DFT results

Q: What does hybrid DFT (HSE06) give for MgHg5SeTe5 in P3m1 (-0.75% uniaxial strain along [1-100])?
A: The calculated smallest valence-to-conduction band gap at the same k-point is 0.181 eV.

Task: estimate the r2SCAN+D3(BJ) result for W3MoS7Te in P3m1.
Answer: calculated smallest valence-to-conduction band gap at the same k-point 0.955 eV

Q: What does DD-r2SCANH give for carbon disulfide (CS$_2$) in Cmce (under an applied pressure of 0.5 GPa)?
A: The calculated smallest valence-to-conduction band gap at the same k-point is 5.279 eV and the median optical excitation energy is 6.723 eV.

Q: What does TASK give for CsRb2Ag3As2 in R-3m?
A: The calculated smallest valence-to-conduction band gap at the same k-point is 2.316 eV.

Q: What does hybrid DFT (HSE06) give for In$_2$Ga$_2$STe$_5$ in Cm (biaxially strained by +4.5% in the (100) plane)?
A: The calculated smallest valence-to-conduction band gap at the same k-point is 0.833 eV, the E(ε) − E(0) is 20.89 meV atom⁻¹ and the ⟨σ$_∥$⟩ (tension positive) is 2.108 GPa.

Q: What does r2SCAN+rVV10 give for PtSSe in P3m1 (biaxially strained by +1.5% in the (0001) plane) (remark: doubtful: the gap is so narrow that the bands may be crossed or inverted)?
A: The calculated smallest valence-to-conduction band gap at the same k-point is 0.610 eV.

Task: estimate the hybrid DFT (HSE06) result for Pb$_2$TiO$_4$ in I4/mmm.
Answer: calculated smallest valence-to-conduction band gap at the same k-point 2.693 eV

Q: What does M08-SO give for Cs$_2$SiH$_6$ in Fm-3m (uniaxial strain ε = +1% along [001])?
A: The calculated smallest valence-to-conduction band gap at the same k-point is 5.474 eV.

Q: What does DFT-LDA give for Na$_2$PdBr$_6$ in R-3?
A: The calculated smallest valence-to-conduction band gap at the same k-point is 1.123 eV.

Task: estimate the rSCAN result for K$_4$AuCuAsP in Cm (under an applied pressure of 3 GPa).
Answer: calculated smallest valence-to-conduction band gap at the same k-point 1.280 eV

Task: estimate the GW (G0W0 from PBE) result for α-lithium nitride (+2.4% biaxial (0001) strain at constant perpendicular cell length).
Answer: calculated smallest valence-to-conduction band gap at the same k-point 1.901 eV

Task: estimate the GW (G0W0 from PBEsol) result for InYAl$_2$N$_4$ in P3m1.
Answer: calculated smallest valence-to-conduction band gap at the same k-point 2.251 eV

Q: What does hybrid DFT (HSE06) give for tetraindium tritelluride (In$_4$Te$_3$) in Pnnm (-4.5% biaxial (100) strain at constant perpendicular cell length)?
A: The calculated smallest valence-to-conduction band gap at the same k-point is 0.340 eV.
Experiment gives unstrained In4Te3 (Pnnm) a band gap of 0.48 eV.

Q: What does GW (G0W0 from PBEsol) give for InAl$_5$P$_2$As$_4$ in Cm (lattice fixed to that of InAl$_5$P$_2$Sb$_4$)?
A: The calculated smallest valence-to-conduction band gap at the same k-point is 1.192 eV.

Task: estimate the DFT (PBEsol) result for LaYO3 in R-3 (-1.5% biaxial strain in the (11-20) plane).
Answer: calculated smallest valence-to-conduction band gap at the same k-point 4.350 eV

Q: What does hybrid DFT (HSE06) give for MgGe2Sn2O5 in Cm?
A: The calculated smallest valence-to-conduction band gap at the same k-point is 2.541 eV.

Q: What does hybrid DFT (HSE06) give for antiferrodistortive strontium titanate?
A: The calculated smallest valence-to-conduction band gap at the same k-point is 3.356 eV.
Experimentally, it has a band gap of 3.26 eV (perovskite, single crystal, 3 K, optical absorption).

Task: estimate the HSE12s result for Li$_2$MgPbS$_4$ in I-4.
Answer: calculated smallest valence-to-conduction band gap at the same k-point 2.645 eV

Q: What does HSE06+D3 give for sulfur (S) in C2/c (biaxially strained by +0.75% in the (100) plane)?
A: The calculated smallest valence-to-conduction band gap at the same k-point is 3.413 eV, the hole effective mass (harmonic mean over directions) is 2.141 m_e, the E(ε) − E(0) is 0.008 meV atom⁻¹ and the ⟨σ$_∥$⟩ (tension positive) is 0.044 GPa.

Q: What does DD-r2SCANH give for MgTeMoO6 in P21212 (+2% biaxial strain in the (001) plane)?
A: The calculated smallest valence-to-conduction band gap at the same k-point is 5.009 eV.

Task: estimate the GW (G0W0 from r2SCAN) result for Ag$_2$ZnSc$_2$S$_5$ in Cm.
Answer: calculated smallest valence-to-conduction band gap at the same k-point 2.845 eV

Task: estimate the hybrid DFT (HSE06) result for delafossite YCuO$_2$ in R-3m (biaxially strained by +1% in the (0001) plane).
Answer: calculated smallest valence-to-conduction band gap at the same k-point 4.047 eV, hole effective mass (harmonic mean over directions) 2.608 m_e, E(ε) − E(0) 1.643 meV atom⁻¹ and ⟨σ$_∥$⟩ (tension positive) 2.017 GPa

Task: estimate the DFT (r2SCAN) result for ordered Mg$_{0.5}$Zn$_{0.5}$Te in Pmn2$_1$ (uniaxial strain ε = +3% along [100]).
Answer: calculated smallest valence-to-conduction band gap at the same k-point 2.166 eV

Q: What does B3PW91 give for BaCu$_2$O$_2$ in I4$_1$/amd (uniaxial strain ε = +3% along [001])?
A: The calculated smallest valence-to-conduction band gap at the same k-point is 3.357 eV.